{"compound": "TaKO2S", "space_group": "No. 123", "system": "at 20 gigapascals", "method": "GW (G0W0@PBE)", "calculated minimum direct band gap [eV]": 1.954}
{"compound": "rocksalt BP", "method": "BLYP", "density of electronic states g(E) within roughly 0.2 eV on either side of the Fermi level [states/eV per atom]": 0.379, "mean magnitude of the group velocity on the Fermi surface [10⁵ m/s]": 10.98}
{"compound": "HfSiO4", "space_group": "No. 216", "experiment": "HfSiO4 (I41/amd): volume = 10.73 Å³/atom (diffraction)", "method": "PET-OMAD-S+D3(BJ) (machine-learned potential)", "V/N [Å3/atom]": 22.8}
{"compound": "high quartz (SiO2)", "system": "(10-10) in-plane biaxial strain of +3%", "experiment": "unstrained SiO2 (phase not stated): band gap = 9.0 eV (300 K)", "method": "r2SCAN+D3(BJ)", "calculated band gap [eV]": 5.86}